DFT results

r²SCAN predicts that wurtzite aluminum nitride (P6<sub>3</sub>mc, no. 186) (ε_[0001] = +1%, uniaxial) has an atomic volume of 10.5 Å³ per atom. When unstrained AlN (P63mc) is measured, the volume is 10.43 Å³/atom (diffraction). r2SCAN+SOC gives trigonal Mo<sub>2</sub>TaSiC<sub>4</sub> (P3m1, no. 156) a heat of formation of 0.14 eV/atom. r²SCAN gives rhombohedral Mg<sub>4</sub>SeTe<sub>3</sub> (R3m, no. 160) (in the unit cell of Mg<sub>4</sub>STe<sub>3</sub>) an avg. NN distance r<sub>NN</sub> of 2.682 Å and an average of the 4 shortest interatomic distances from the Se site of 2.621 Å. r²SCAN gives Sn3HfO8 (C2/m) an average of the 6 shortest interatomic distances from the Hf site of 2.084 Å.